DFT results

With hybrid DFT (HSE06), we obtain for La3InC (Pm-3m) a calculated band gap of 0.0 eV. Calculations on NbVO5 (No. 31) ((001) plane strained biaxially by +1.6%) with hybrid DFT (HSE06) yield a calculated band gap of 3.3 eV. Calculations on In2GaAlSe4 (No. 5) ((001) plane strained biaxially by +1.5%) with hybrid DFT (HSE06) yield a calculated band gap of 2.0 eV. In the lab, unstrained SrO (Fm-3m) shows a band gap of 5.7 eV. With SG4, we obtain for B1 strontium monoxide (+1% [110] uniaxial strain) a calculated band gap of 3.1 eV. Calculations on Nb2Ru (No. 140) (at the lattice parameters of Nb2Fe) with HISS yield a calculated band gap of 0.0 eV. With hybrid DFT (HSE06), we obtain for Pb2Ge3C (No. 44) a calculated band gap of 0.0 eV. In experiments on MgO2 (Pa-3), the optical gap is 4.41 eV (nanostructure, UV-Vis absorption). With GW (G0W0@HSE06), we obtain for cubic magnesium dioxide ((001) plane strained biaxially by -3%) a calculated band gap of 8.5 eV. Calculations on Ti2TaW5 (No. 12) ((001) plane strained biaxially by +4.5%) with SG4 yield a calculated band gap of 0.0 eV. Calculations on KCuO (No. 139) ((001) plane strained biaxially by +3%) with DD-r²SCANH yield a calculated band gap of 3.9 eV. With DFT-PBEsol, we obtain for Rh3In (No. 139) a calculated band gap of 0.0 eV. Calculations on ordered Ga0.5Al0.5N (No. 166) (under 9 GPa) with DFT (LDA) yield a calculated band gap of 2.1 eV. Calculations on VAu4 (No. 139) (ε_biax = +3% in the (001) plane, all other strains zero) with r²SCAN-L yield a calculated band gap of 0.0 eV. Measurements on Sc2S3 (Fddd) at ambient pressure find a band gap of 2.8 eV. Calculations on discandium trisulfide (No. 148) (under 0.5 GPa) with hybrid DFT (HSE06) yield a calculated band gap of 2.4 eV. With hybrid DFT (HSE06), we obtain for In2AlGaS2TeSe (No. 6) a calculated band gap of 1.8 eV. Calculations on Ti5Pb (No. 10) with DFT-PBEsol (remark: doubtful: it relaxed to a cell whose proportions differ from the given one's by over 8%) yield a calculated band gap of 0.0 eV. Calculations on Ba2Cd (No. 12) with DFT-PBEsol yield a calculated band gap of 0.0 eV. With DD-r²SCANH, we obtain for BaSr2ZnSi2O8 (No. 164) ((11-20) plane strained biaxially by -0.75%) a calculated band gap of 8.1 eV. Calculations on Rb6OTe2 (No. 164) with r²SCANh yield a calculated band gap of 2.5 eV. Calculations on InAl3P2Sb2 (No. 8) ((001) plane strained biaxially by +1%) with vdW-DF3-opt2 yield a calculated band gap of 1.0 eV. Calculations on Ca4BiTe2I (No. 139) with hybrid DFT (HSE06) yield a calculated band gap of 1.8 eV. Calculations on Zr2CuAs4 (No. 115) (ε_biax = +1.5% in the (001) plane, all other strains zero) with HISS yield a calculated band gap of 0.0 eV. With hybrid DFT (HSE06), we obtain for Cu2ZnCdV2O8 (No. 12) ((001) plane strained biaxially by +1.5%) a calculated band gap of 2.4 eV. Calculations on ordered Hg0.25Zn0.75Se (No. 215) with B3LYP+SOC yield a calculated band gap of 1.5 eV. With HSE12, we obtain for CaAuInGa (C2/m) a calculated band gap of 0.0 eV. With MGGAC, we obtain for Cu4Ni2Sn3Sb3 (No. 155) a calculated band gap of 0.0 eV. Calculations on NaInSeTe (R3m) with SCAN0 yield a calculated band gap of 2.2 eV. In the lab, GaAl2N3 (alloy, P63mc) shows a band gap of 4.87 eV (film, optical transmittance and reflectance). Calculations on GaAl2N3 (No. 156) with TASK yield a calculated band gap of 4.3 eV. When unstrained CdSe (zincblende, F-43m) is measured, the band gap is 1.7 eV (300 K). With DFT (r2SCAN), we obtain for cubic cadmium(II) selenide (No. 216) (+2% [110] uniaxial strain) a calculated band gap of 1.0 eV. With DFT (LDA), we obtain for HfZr2SiC4 (No. 156) ((11-20) plane strained biaxially by -0.75%) a calculated band gap of 0.5 eV. With HISS, we obtain for AlGe2Sb (No. 122) a calculated band gap of 1.1 eV. Calculations on Mg3CdTeS3 (No. 160) with MS2 yield a calculated band gap of 2.0 eV. With DFT-PBEsol, we obtain for Ag2B2SeTe3 (No. 5) ((001) plane strained biaxially by -1.5%) a calculated band gap of 0.8 eV.